First-principles data

Crystal  Space group  Case  Method  Remark  Theoretical band gap [eV]  experimental value
CsSbF6  R-3  -  HSE06@PBE  -  7.38  -
HfTaC2  R-3m  (11-20) surface, 7.9 Å film  GGA-PBE  -  0.00  -
InTe  R3m, No. 160  free-standing 2D crystal, 2 monolayers  HSE  -  1.61  InTe (P63/mmc): band gap 1.8 eV (film, 2 layers, scanning tunnelling spectroscopy)
ordered Sn0.5Ge0.25Si0.25O2  Pm, No. 6  -  GW (G₀W₀@PBEsol)  -  3.35  -
alpha-PbO2-type GeO2  -  -  HSE06@PBE  -  3.19  GeO2 (rutile, P42/mnm): band gap 4.68 eV (10 K, optical absorption)
Ca3GaAl2Sb(100) slab  Imm2, No. 44  slab thickness = 4.3 Å  GGA-PBE  -  0.00  -
zinc-blende GaAs  F-43m  (110) surface, 12.1 Å film  HSEsol  -  1.49  bulk GaAs (zincblende, F-43m): band gap 1.43 eV
In3Sb3SeTe5S3  Cm, No. 8  -  PBE+D3  doubtful: the gap is so narrow that the bands may be crossed or inverted  0.10  -
ZnSnO3  C2/m  (001) surface, 11.8 Å film  PBE+D3(BJ)  -  1.65  ZnSnO3 (phase not stated): band gap 3.5 eV (1e+20 carriers per cm³)
VFeBr6  R3  -  HSE  not the ground state  0.00  -
WSeTe  P6_3mc, No. 186  free-standing 2D crystal, 1 ML  r²SCAN  -  1.48  -
Pt2Ni  -  (0001)-oriented film, around 13 Å thick, {111} surface in the parent cubic setting  DFT-LDA  -  0.00  -
TeO2  P43212  (001) surface, 7.4 Å film  HSE  -  4.63  bulk TeO2 (P41212): band gap 3.58 eV (powder, 295 K, diffuse reflectance)
ordered Ge0.5Si0.5O2(010) slab  Cmmm, No. 65  slab thickness = 12.2 Å  HSE03  -  3.87  -
SrCdF4(11-20) slab  R-3m, No. 166  slab thickness = 7.9 Å  HSEsol  -  6.04  -
ZrSe2  P6_3/mmc, No. 194  free-standing 2D crystal, 2 monolayers  DFT-LDA  -  0.34  ZrSe2 (P-3m1): band gap 1.1 eV (film, doped, 1 layer, 300 K, ARPES)
FeCo  Pm-3m, No. 221  -  GGA-PBE  -  0.00  FeCo (phase not stated): band gap 0 eV (metallic, no gap)
ordered RbCl0.5I0.5(110) slab  P4/mmm, No. 123  slab thickness = 14.6 Å  r²SCAN  -  4.21  -
ordered Al0.625Ga0.375N  Cm, No. 8  -  HSE06@PBE  -  4.41  -
R-Nb2O5  C2/m, No. 12  -  RPBE  -  2.08  Nb2O5 (orthorhombic, Pbam): band gap 3.5 eV
TlAlPAs(11-20) slab  P3m1, No. 156  slab thickness = 4.1 Å  PBE0@PBE  -  3.11  -
ordered K0.5Na0.5GaTe2  I422, No. 97  -  GW (G₀W₀@PBE)  -  1.10  -
BeCdZnSe3  P3m1  (11-20) surface, 7.9 Å film  HSE06@PBE  -  2.85  -
ordered Mg0.5Zn0.5O(11-20) slab  P3m1, No. 156  slab thickness = 8.2 Å  revPBE  -  2.17  Mg0.5Zn0.5O (alloy): band gap 4.5 eV (film, metastable solid solution)
YTaSe6  Pm, No. 6  free-standing 2D crystal, 1 ML  r²SCAN  -  0.00  -
Pb2GeSiO8  Pmmm  -  HSE  -  0.73  -
GdN  -  (001)-oriented film, around 12 angstroms thick, outermost gadolinium swapped out for yttrium  DFT-LDA  -  0.00  -
3C-SiC  F-43m  (110) surface, 9.3 Å film, hydrogen-capped  GGA-PBE  -  2.04  bulk SiC (F-43m): band gap 2.3 eV
Zr2Rh2BiSb  R3m  (11-20) surface, 4.5 Å film  GGA-PBE  -  0.31  -
YAlO3(11-20) slab  R-3c, No. 167  slab thickness = 10.6 Å  HSE06@PBE  -  5.63  -
FeTaSe4  Cm, No. 8  free-standing 2D crystal, 4 monolayers  r2SCAN+rVV10  doubtful  0.00  -
ordered Al0.5Ga0.5N  P4/mmm, No. 123  -  HSE06@PBE  -  2.36  -